* TaC (P63/mmc): r2SCAN DOS within ~0.2 eV of E_F 0.426 states/eV per atom
* cubic perovskite RuSrO3: PBEsol DOS within ~0.2 eV of E_F 0.597 states/eV per atom, DOS spin polarization near E_F 8.81 %
* rock-salt InP (Fm-3m), in the unit cell of InAs: PBE+SOC DOS within ~0.2 eV of E_F 0.614 states/eV per atom, average electron speed at the Fermi level 6.665 10⁵ m/s
* SbTaS2Se2 (P-6m2), uniaxial strain ε = +0.5% along [11-20]: vdW-DF-C09 DOS within ~0.2 eV of E_F 0.612 states/eV per atom
* VRuO4 (Cmmm), pressure: 5 GPa: PBEsol DOS within ~0.2 eV of E_F 0.581 states/eV per atom
* TiSTe (P-3m1), in the unit cell of MoSTe: PBE DOS within ~0.2 eV of E_F 1.015 states/eV per atom, DOS spin polarization near E_F 4.25 %, highest spin magnetic moment among all atomic sites 0.056 Bohr magnetons
* PtPd2NiSi4 (Pm), +2% biaxial strain in the (001) plane, other dimensions held: r2SCAN DOS within ~0.2 eV of E_F 0.251 states/eV per atom
* CdSn3O4 (P4mm): LDA DOS within ~0.2 eV of E_F 0.077 states/eV per atom
* antifluorite Be2Si, (001)-plane biaxial strain: -0.5%: RPBE+D3 DOS within ~0.2 eV of E_F 0.137 states/eV per atom, strain-induced change in total energy 0.213 meV atom⁻¹, avg. in-plane stress (+ = tension) -0.594 GPa
* Bi3Sb (Cm), under uniaxial strain of +2.25% in the [100] direction, other dimensions fixed: optB88-vdW (remark: doubtful) DOS within ~0.2 eV of E_F 0.095 states/eV per atom
* NiPtFeMn (Pmmm): PBE DOS within ~0.2 eV of E_F 1.070 states/eV per atom, average electron speed at the Fermi level 2.900 10⁵ m/s, DOS spin polarization near E_F -44.13 %, highest spin magnetic moment among all atomic sites 3.345 Bohr magnetons, directionally averaged bare plasma frequency 5.845 eV, bulk resistivity × MFP, directional mean 6.990 10⁻¹⁶ Ω m²
* PbGaTi6 (P-6m2), pressure: 8 GPa: PBE (remark: doubtful) DOS within ~0.2 eV of E_F 0.790 states/eV per atom
* Sn8CuPd (C222): PBE DOS within ~0.2 eV of E_F 0.424 states/eV per atom
* WMoN2 (P-3m1), -1.5% biaxial strain in the (0001) plane, other dimensions held: PBEsol DOS within ~0.2 eV of E_F 0.424 states/eV per atom, average electron speed at the Fermi level 7.637 10⁵ m/s, strain-induced change in total energy 12.54 meV atom⁻¹, avg. in-plane stress (+ = tension) -14.29 GPa
* ZrTi3Si4 (Pm): PBE DOS within ~0.2 eV of E_F 0.312 states/eV per atom
* PdCo (R-3m): r2SCAN DOS within ~0.2 eV of E_F 1.064 states/eV per atom, average electron speed at the Fermi level 3.693 10⁵ m/s, DOS spin polarization near E_F -75.13 %, highest spin magnetic moment among all atomic sites 2.157 Bohr magnetons [experiment: Co0.5Pd0.5 (alloy, Fm-3m): ordered moment = 1.97 μB (for Co, magnetic diffuse neutron scattering)]